With r²SCAN+D3(BJ), we obtain for NaGaSeTe (#160) (at the lattice parameters of InGaSeTe) a mean distance to the nearest neighbour of 2.739 Å and a mean distance from the Na site to its 4 nearest neighbours of 2.936 Å.
With rev-vdW-DF2, we obtain for Ga2PSb (R-3m) a density of states within about 0.2 eV of the Fermi level of 0.448 states/eV per atom and a mean Fermi velocity of 9.069 10⁵ m/s.
Calculations on Sc3AlN4 (I4/mmm) with PET-MAD-S 1.6 (machine-learned potential) yield a bulk modulus of 210 GPa.
When SiO2 (P42/mnm) is measured, the optical gap is 8.75 eV (single crystal, 290 K, optical absorption threshold). Calculations on SiO2 (Fd-3m) with PBEsol yield a computed smallest direct gap of 5.494 eV.
Calculations on Pb3SeTe2 (#187) with PBEsol yield a density of 8.295 g/cm³, a mean distance to the nearest neighbour of 3.153 Å, a lattice constant a of 4.383 Å, a lattice constant c of 11.50 Å and a mean distance from the Pb site to its first shell of neighbours of 3.215 Å.
With mBJ, we obtain for HgZn5Se6 (#6) (+2% equibiaxial strain in (001)) a hole mass (harmonic mean over directions) of 0.454 m_e.
Calculations on Ni4AgCuSn2 (#123) (-3% equibiaxial strain in (100)) with SevenNet-l3i5 (machine-learned potential) yield a volume of 13.8 Å³/atom.
Calculations on a two-dimensional crystal of FeCrO4 (uniaxial ΔL/L0 = +3% along the in-plane direction orthogonal to a shortest lattice vector) with PBE yield a density of states within about 0.2 eV of the Fermi level of 0.856 states/eV per atom, a spin polarisation near the Fermi level of -18.47 %, a largest spin moment on one atom of 1.849 μB, an energy relative to the unstrained cell of 5.346 meV/atom and a uniaxial stress, positive in tension of 2.729 N/m.
Calculations on ordered In0.2Ga0.4Al0.4As (#8) (+2% [010] uniaxial strain) with PBE yield a volume of 25.0 Å³/atom.
Calculations on Nb2HfN3 (#71) (at 3 GPa) with PW91 yield a density of states within about 0.2 eV of the Fermi level of 0.317 states/eV per atom.
With PET-OMat-S (machine-learned potential), we obtain for InH2F (P4/mmm) (-1.5% uniaxial strain along [001]) a volume of 15.4 Å³/atom.
As measured, ZnCd3O4 (alloy, Fm-3m) has an optical gap of 2.8 eV. With r²SCAN+D4, we obtain for ZnCd3O4 (P-43m) a computed band gap of 0.18 eV.